## cubic PtFe4Mo (F-43m, #216)
r²SCAN results
remark: doubtful
lattice constant a: 6.745 Å

## monoclinic Tl5Br3I2 (C2/m, #12)
r²SCAN results
lattice constant a: 17.25 Å
lattice constant b: 4.713 Å
lattice constant c: 12.22 Å

## monoclinic AlBAs2 (Cm, #8), Hg_B defect (site 3 of 3), 1 in 8
r²SCAN results
lattice constant a: 13.21 Å
lattice constant b: 7.483 Å
lattice constant c: 6.475 Å
mean distance from the doped site to its 4 nearest neighbours: 2.587 Å
change in volume per atom: 3.623 %

## monoclinic V2Mo2S3Se5 (Pm, #6), Ta_V defect (site 2 of 2), 1 in 4
r2SCAN+D3(BJ) results
lattice constant a: 5.685 Å
lattice constant b: 3.278 Å
lattice constant c: 12.53 Å
mean distance from the doped site to its 6 nearest neighbours: 2.505 Å
change in volume per atom: 1.788 %

## CN (Pnnm)
r²SCAN results
lattice constant a: 3.933 Å
lattice constant b: 5.293 Å
lattice constant c: 2.363 Å
lab value: a = 3.935 Å (single crystal, synchrotron single-crystal XRD, on the paper's own axes)

## rhombohedral Al3NiTa2 (R-3m, #166), Au_Ni defect, 1 in 4
r²SCAN results
lattice constant a: 5.102 Å
lattice constant c: 11.90 Å
mean distance from the doped site to its 6 nearest neighbours: 2.560 Å
change in volume per atom: 2.002 %

## trigonal Mo2C (dimolybdenum carbide) (P-31m, #162), Ti_Mo defect, 1 in 18
r²SCAN results
lattice constant a: 5.212 Å
lattice constant c: 4.758 Å
mean distance from the doped site to its 3 nearest neighbours: 2.115 Å
change in volume per atom: -0.025 %

## tetragonal PdBr2 (palladium(II) bromide) (P4_2/mnm, #136)
rev-vdW-DF2 results
lattice constant a: 6.191 Å
lattice constant c: 3.890 Å

## Ba5Ga2Al3Sn (P-6m2), Cd substituting for Ga, 12.5% Cd
r²SCAN results
lattice constant a: 6.036 Å
lattice constant c: 11.15 Å
mean distance from the doped site to its 3 nearest neighbours: 2.786 Å
change in volume per atom: 1.200 %

## orthorhombic Pt3Ru5 (Cmm2, #35)
r²SCAN results
lattice constant a: 5.474 Å
lattice constant b: 8.743 Å
lattice constant c: 4.735 Å

## TiSi2 (P3212), Re substituting for Ti, 1 in 9
r²SCAN results
lattice constant a: 4.683 Å
lattice constant c: 6.521 Å
mean distance from the doped site to its 10 nearest neighbours: 2.647 Å
change in volume per atom: -1.508 %

## tetragonal zircon BiVO4 (I41/amd), Ti substituting for V, 1 in 6
r²SCAN results
lattice constant a: 7.271 Å
lattice constant c: 6.469 Å
mean distance from the doped site to its 4 nearest neighbours: 1.816 Å
change in volume per atom: -0.467 %

## orthorhombic SrBaSi (Pnma, #62)
HSE06 results
lattice constant a: 8.591 Å
lattice constant b: 5.251 Å
lattice constant c: 9.622 Å
density: 3.872 g/cm³
mean distance to the nearest neighbour: 3.288 Å
shortest distance between two atoms: 3.240 Å

## pyrochlore Lu2Ti2O7 (Fd-3m), Ga substituting for Ti, 1 in 8
r²SCAN results
lattice constant a: 9.995 Å
mean distance from the doped site to its 6 nearest neighbours: 1.969 Å
change in volume per atom: -0.139 %

## orthorhombic MoW2SnS8 (Pmm2, #25), I_S defect (next to 1 Mo and 2 W), 1 in 16
r2SCAN+D3(BJ) results
lattice constant a: 3.271 Å
lattice constant b: 12.28 Å
lattice constant c: 5.902 Å
mean distance from the doped site to its 3 nearest neighbours: 2.773 Å
change in volume per atom: 2.631 %

## kieserite-type H2MnSeO5, Fe_Mn defect, 1 in 4
r²SCAN results
remark: not the ground state
lattice constant a: 7.112 Å
lattice constant b: 8.178 Å
lattice constant c: 7.817 Å
mean distance from the doped site to its 6 nearest neighbours: 2.125 Å
change in volume per atom: -1.366 %

## MgSe (P42/mnm), As substituting for Se, 1 in 16
HSE06 results
lattice constant a: 7.179 Å
lattice constant c: 4.290 Å
mean distance from the doped site to its 4 nearest neighbours: 2.648 Å
change in volume per atom: 0.345 %

## orthorhombic AlMnF5 (Cmcm, #63), Li_Mn defect, 1 in 6
r²SCAN results
lattice constant a: 3.569 Å
lattice constant b: 9.751 Å
lattice constant c: 9.437 Å
mean distance from the doped site to its 6 nearest neighbours: 2.181 Å
change in volume per atom: -2.524 %

## tetragonal SnAu2Sr3 (P4/mmm, #123)
r²SCAN results
lattice constant a: 3.845 Å
lattice constant c: 11.89 Å
density: 7.325 g/cm³
mean distance to the nearest neighbour: 3.340 Å
shortest distance between two atoms: 3.309 Å

## trigonal Al3Sc2YN6 (P-3m1, #164), Cd_Sc defect, 1 in 8
r²SCAN results
lattice constant a: 3.081 Å
lattice constant c: 15.19 Å
mean distance from the doped site to its 6 nearest neighbours: 2.313 Å
change in volume per atom: 0.662 %

## tetragonal AlFe2Si (P4/mmm, #123), Cu_Fe defect, 1 in 16
r²SCAN results
lattice constant a: 2.784 Å
lattice constant c: 5.596 Å
mean distance from the doped site to its 14 nearest neighbours: 2.608 Å
change in volume per atom: 0.719 %

## tetragonal Co2MnSi (P4/mmm, #123), As_Si defect, 1 in 8
r²SCAN results
lattice constant a: 3.904 Å
lattice constant c: 2.905 Å
mean distance from the doped site to its 14 nearest neighbours: 2.618 Å
change in volume per atom: 1.076 %

## TiRuNiAl (Pmmm), Au substituting for Ru, 1 in 8
r²SCAN results
lattice constant a: 3.045 Å
lattice constant b: 4.161 Å
lattice constant c: 4.237 Å
mean distance from the doped site to its 14 nearest neighbours: 2.815 Å
change in volume per atom: 1.428 %

## trigonal In15CdSe16 (P3m1, #156)
r2SCAN+D3(BJ) results
lattice constant a: 8.093 Å
lattice constant c: 16.53 Å